Simulation summary

r2SCAN predicts that MgTe$_4$Zn$_3$ (P$\bar{4}$3m) (+3% biaxial strain in the (110) plane) has a lowest zone-center optical phonon frequency (negative if imaginary) of 57.94 cm⁻¹, a mean clamped-ion dielectric constant of 7.107 and a mean long-wavelength refractive index of 2.666. HSE06 predicts that GaMoTi$_2$ (P4/mmm) (remark: doubtful: it includes the strain energy of another functional's geometry) has a heat of formation of -0.42 eV per atom. PBEsol predicts that scandium fluoride (ScF$_3$) (P$\bar{3}$m1) has a mean clamped-ion dielectric constant of 2.838, a mean long-wavelength refractive index of 1.685 and a n$_e$ − n$_o$ of 0.004. In the lab, ScF3 (Pm-3m) shows a refractive index of 1.4 (single crystal, refractometry at 589 nm). r2SCAN gives Fe2AlB2 (Cmmm) (remark: without LO-TO splitting) a highest optical phonon frequency at Γ of 903 cm⁻¹. HSE06 predicts that Ni$_2$V$_3$ (I4/mmm) (+1% uniaxial strain along [001]) has a density of states within about 0.2 eV of the Fermi energy of 0.641 states/eV per atom. r2SCAN gives Bi$_3$Ga$_3$Se$_2$Te$_4$ (P$\bar{1}$) a heat of formation of -0.24 eV per atom. PBEsol gives Ag$_2$HgS$_2$Se$_2$Si (Fmm2) a heat of formation of -0.29 eV per atom. HSEsol gives NTiZr$_2$ (P6$_3$/mmc) a mean atomic volume of 16.3 Å³ per atom. LDA gives LaRhH6 (R-3m) a mean atomic volume of 8.6 Å³ per atom. SevenNet-0 (machine-learned potential) gives Ca$_2$IO$_6$Sc (R3) a lowest zone-center optical phonon frequency (negative if imaginary) of 137.6 cm⁻¹. PBEsol gives GeLi$_2$RaSe$_4$ (I$\bar{4}$2m) a directional harmonic mean hole mass ⟨1/m$_h$*⟩⁻¹ of 0.750 m_e, a shear modulus (VRH average) of 16.96 GPa, a VRH Young's modulus of 43.93 GPa, an elastic stiffness constant C$_{11}$ of 61.45 GPa and an elastic stiffness constant C$_{12}$ of 30.96 GPa. optB88-vdW predicts that gallium selenide (GaSe) (Cm) has a mean atomic volume of 25.4 Å³ per atom. Experimentally, GaSe (P63/mmc) has a volume of 24.24 Å³/atom (diffraction).